| compound | space group | system | functional | remark | result | expt. |
|---|---|---|---|---|---|---|
| cubic elpasolite CrNaK₂F₆ | - | - | PBE+U | - | net spin moment 0.30 μB per atom | - |
| BaO2 | Pnma | at 3 GPa | LAK | doubtful | average electron effective mass 1.91 m₀ | - |
| LiBiOS | P4/nmm | - | PBE+D3(BJ) | - | elastic stiffness constant C33 89.78 GPa; elastic stiffness constant C44 37.70 GPa; Voigt-Reuss-Hill Poisson ratio ν_VRH 0.266 | - |
| NbNBr | Cmmm | - | PET-OMat-S (machine-learned potential) | - | formation energy from the elements -0.58 eV per atom | - |
| Co₆MoTa | P6̄m2 | at 2.5 GPa | PW91 | - | average DOS within approximately ±0.2 eV of the Fermi level 0.944 states/eV per atom | - |
| GaBNSb | R3m | - | LDA | - | cell volume per atom 14.8 Å³ per atom | - |
| CdNTe₃ | C2/m | - | PBE+D3(BJ) | - | ρ 6.907 g/cm3; average nearest-neighbor distance ⟨d_NN⟩ 2.287 angstrom; unit-cell parameter a 6.405 angstrom; b 11.75 angstrom; c-axis lattice parameter 6.625 angstrom; conventional-cell β 100.7 degrees | - |
| LiNa₂SbO₄ | P6̄m2 | +0.5% biaxial strain in the (0001) plane | GGA-PBEsol | - | cell volume per atom 13.0 Å³ per atom | - |
| ordered Zr₀.₅Ti₀.₅Si₂ | C2/m | - | LAK | doubtful: it includes the strain energy of another functional's geometry | formation energy from the elements -0.45 eV per atom | - |
| Sr2MgWO6 | I4/m | - | LDA+U | doubtful | directionally averaged hole effective mass (harmonic mean) 1.933 m₀ | - |
| B2 RuAl | Pm3̄m | on the lattice of TiRu | r2SCAN+SOC | - | average DOS within approximately ±0.2 eV of the Fermi level 0.844 states/eV per atom; mean magnitude of the group velocity on the Fermi surface 5.159 10⁵ m/s; G_H 89.17 GPa; Hill Young's modulus E_H 223.3 GPa; elastic stiffness constant C11 249.7 GPa; elastic stiffness constant C12 100.5 GPa | unstrained RuAl (Pm-3m): shear modulus 106 GPa (polycrystal, experimental column of Table 8), Young's modulus 267 GPa |
| simple cubic bismuth | - | - | SevenNet-l3i5 (machine-learned potential) | - | cell volume per atom 35.2 Å³ per atom | Bi (R-3m): volume 35.07 Å³/atom (78 K, diffraction) |
| GaIn₂Sb₃ | Imm2 | +1.2% uniaxial strain along [100] | GGA-PBEsol | - | lowest zone-centre optic mode frequency (negative when imaginary) 39.61 1/cm | - |
| HfSeTe | P2/m | +1.2% uniaxial strain along [100] | MACE-MPA-0+D3(BJ) (machine-learned potential) | - | lowest zone-centre optic mode frequency (negative when imaginary) 52.33 1/cm | - |
| Ag₃CuCl₄ | P4̄3m | - | GFN1-xTB (tight binding) | - | cell volume per atom 25.6 Å³ per atom | - |
| GeTaCSn | P3m1 | - | PET-OMat-S (machine-learned potential) | - | cell volume per atom 19.9 Å³ per atom | - |
| wurtzite zinc telluride | - | +0.8% biaxial strain in the (0001) plane | GGA-PBE | - | lowest zone-centre optic mode frequency (negative when imaginary) 39.33 1/cm | - |
| trilayer nickelate La438 | - | +2% biaxial strain in the (001) plane | GGA-PBE | - | net spin moment 0.12 μB per atom | - |
| RuSTe | Cm | - | SevenNet-l3i5 (machine-learned potential) | - | G_H 23.73 GPa; Hill Young's modulus E_H 64.96 GPa | - |
| NbZrN₂ | P6̄m2 | -1.5% biaxial strain in the (0001) plane | GGA-PBE | - | strain perpendicular to the (0001) plane 0.759 % | - |
| MnY₂Se₄ | P3m1 | at 1.5 GPa | GGA-PBEsol | - | cell volume per atom 30.0 Å³ per atom | - |
| Li4Cu2AgAl | R-3m | - | MACE-MPA-0 (machine-learned potential) | - | elastic stiffness constant C11 85.89 GPa; elastic stiffness constant C12 33.62 GPa; elastic stiffness constant C13 17.46 GPa; elastic stiffness constant C33 91.47 GPa; elastic stiffness constant C44 12.31 GPa | - |
| Zn₂CdS₃ | P3m1 | - | r²SCAN | - | unit-cell parameter a 3.907 angstrom; c-axis lattice parameter 19.42 angstrom; ρ 4.389 g/cm3; average nearest-neighbor distance ⟨d_NN⟩ 2.361 angstrom; shortest S–X distance (X in the first shell) 2.320 angstrom; first-shell S bond distance (max.) 2.532 angstrom | - |
| ZnSiPBi | R3m | - | GGA-PBE | - | cell volume per atom 25.2 Å³ per atom | - |